DFT results

crystal	symmetry	system	functional	remark	result	experimental value
Mo₂Ti₂C₃N	Cmmm, orthorhombic	-	DFT-PBEsol	-	DOS near E_F (about ±0.2 eV) 0.355 states/eV per atom; G_VRH 189.8 GPa; isotropic Young's modulus in the Voigt–Reuss–Hill (VRH) scheme 470.9 GPa; Poisson's ratio (Voigt–Reuss–Hill average) 0.240; polycrystalline longitudinal elastic wave velocity v_l 8.878 km s⁻¹; v_t (polycrystal) 5.190 km s⁻¹	-
NiAg2Cu3	P2/m	-	r2SCAN+rVV10	-	E_f 0.2 eV atom⁻¹	-
Al5PAs3Sb	R3m	-	DFT-r2SCAN	-	hole eff. mass (directional harmonic avg.) 0.294 m_0	-
A15 iron	-	+2.4% (001) biaxial strain, out-of-plane dimension fixed	optB86b-vdW	-	DOS near E_F (about ±0.2 eV) 1.147 states/eV per atom; degree of spin polarisation around E_F -28.13 %; maximum spin magnetic moment on a single atom 2.477 μB	unstrained Fe (γ (fcc)): ordered moment 0.7 μB (for Fe, precipitates in fcc copper, 1.5-4.6 K, neutron diffraction)
CsCl-type rhodium aluminide	-	ε_biax = +2% in the (111) plane	DFT-HSE06	-	calculated electronic band gap 0.0 eV	-
In₃Ga₂As₂Bi₃	R3m, rhombohedral	lattice parameters set to In₃Ga₂As₂Sb₃ values	DFT-r2SCAN	-	calculated electronic band gap 0.0 eV	-
NaAuC2	C2/m	-	DFT-r2SCAN	-	lattice parameter a 5.271 Å; cell length b 5.271 Å; c 5.201 Å; mass per unit volume 5.607 g/cm³; average distance from each atom to its closest neighbor 1.791 Å; mean separation ⟨d⟩ between sodium and its 8 closest neighbors 2.707 Å	-
Al₄Cu₂Fe	I4/mmm, tetragonal	-	DFT (LDA)	-	DOS near E_F (about ±0.2 eV) 0.474 states/eV per atom	-
H₅NCl₂	Imm2, orthorhombic	under an applied pressure of 8 GPa	DD-r2SCANH	-	calculated E_g^dir 9.600 eV	-
La₂CaGeO	P4/mmm, tetragonal	lattice parameters set to CaLa₂SnO values	DFT-PBEsol	-	ρλ figure of merit for c-axis transport 14.24 10⁻¹⁶ Ω m²	-
KCsS	R3̄m, rhombohedral	-	DFT-PBEsol	without LO-TO splitting	highest optical phonon frequency at Γ 180 cm^-1	-
Sb₂B₃P₄As	R3m, rhombohedral	lattice parameters set to Al₂B₃P₄As values	DFT-r2SCAN	without LO-TO splitting	highest optical phonon frequency at Γ 874 cm^-1	-
BaAlGaO4	P1	-	SevenNet-0 (machine-learned potential)	-	E_f -2.7 eV atom⁻¹	-
PbRhY	P4/nmm, tetragonal	-	DFT-PBEsol	-	DOS near E_F (about ±0.4 eV) 0.689 states/eV per atom; highest Gamma-point phonon wavenumber of the calculated cell 175.0 cm^-1	-
NbHfO₄	I4̄m2, tetragonal	-	vdW-DF3-opt2	-	DOS near E_F (about ±0.2 eV) 0.829 states/eV per atom	-
In₂Pd	I4/mcm, tetragonal	-	r2SCAN+rVV10	-	E_f -0.4 eV atom⁻¹	-
Ru₄TiY₃	P4/mmm, tetragonal	-	DFT-PBEsol	-	resistivity ρ at 300 K 10 μΩ cm	-
In8P5Sb3	Pm	-	DFT-r2SCAN	-	mean bond length between the In site and its 4 nearest neighbours 2.667 Å	-
fluorite-type strontium chloride	-	-	DFT (LDA)	-	lowest Γ-point phonon frequency excluding acoustic modes (imaginary reported as negative) 155.6 cm^-1	-
GaIn₅P₄Sb₂	C222, orthorhombic	-	DFT-PBEsol	-	lowest Γ-point phonon frequency excluding acoustic modes (imaginary reported as negative) 42.45 cm^-1	-
SnPbO3	R3	-	DFT-PBEsol	-	mass per unit volume 7.071 g/cm³; average distance from each atom to its closest neighbor 2.113 Å; lattice parameter a 5.522 Å; mean separation ⟨d⟩ between lead and its 3 closest neighbors 2.221 Å; mean separation ⟨d⟩ between tin and its 3 closest neighbors 2.100 Å	SnPbO3 (phase not stated): density 8.1 g/cm³
BAl3Sb4	R3m	at 1 GPa	SCAN	-	calculated electronic band gap 0.0 eV	-
GaSrPO	P3m1, trigonal	-	PBEsol+D3(BJ)	-	hole eff. mass (directional harmonic avg.) 0.259 m_0	-
Ag2Au	I4/mmm	+2% biaxial strain in the (001) plane	MACE-MPA-0 (machine-learned potential)	-	elastic strain energy 2.801 meV per atom; half-trace of the in-plane stress tensor (compression negative) 1.133 GPa	-
K₂SF₆	Fm3̄m, cubic	-	DFT-PBEsol	-	lowest Γ-point phonon frequency excluding acoustic modes (imaginary reported as negative) 26.02 cm^-1; mean high-frequency relative permittivity 2.305; orientationally averaged refractive index in the long-wavelength limit 1.518; birefringence (n_e − n_o) 0.000	-
Lu₂Ac₂Te₃S₃	Cm, monoclinic	-	r2SCAN+D3(BJ)-ATM	-	m_e* 0.44 m_0	-
tin diselenide (SnSe₂)	P2₁, monoclinic	-	DFT-HSE06	-	calculated electronic band gap 1.9 eV	SnSe2 (P-3m1): band gap 1.2 eV (300 K, optical absorption)
Al4AsSb3	I-42m	-	DFT-PBEsol	-	m_e* 0.18 m_0	-
Au3TaTe4	P-43m	on the lattice of Ag3TaTe4	CAM-B3LYP	-	calculated E_g^dir 4.392 eV	-
Au₂CaBa	P4/mmm, tetragonal	-	PET-OMat-S (machine-learned potential)	-	G_VRH 14.98 GPa; isotropic Young's modulus in the Voigt–Reuss–Hill (VRH) scheme 39.84 GPa; elastic stiffness coefficient c11 57.75 GPa; elastic stiffness coefficient c12 27.71 GPa; elastic stiffness coefficient c13 27.29 GPa; elastic stiffness coefficient c33 71.97 GPa	-
Ga₃Sr₂Ba	P1̄, triclinic	-	DFT (LDA)	-	calculated electronic band gap 0.0 eV	-
ScTa3Nb4	P4/mmm	-	DFT-PBEsol	-	E_f 0.1 eV atom⁻¹	-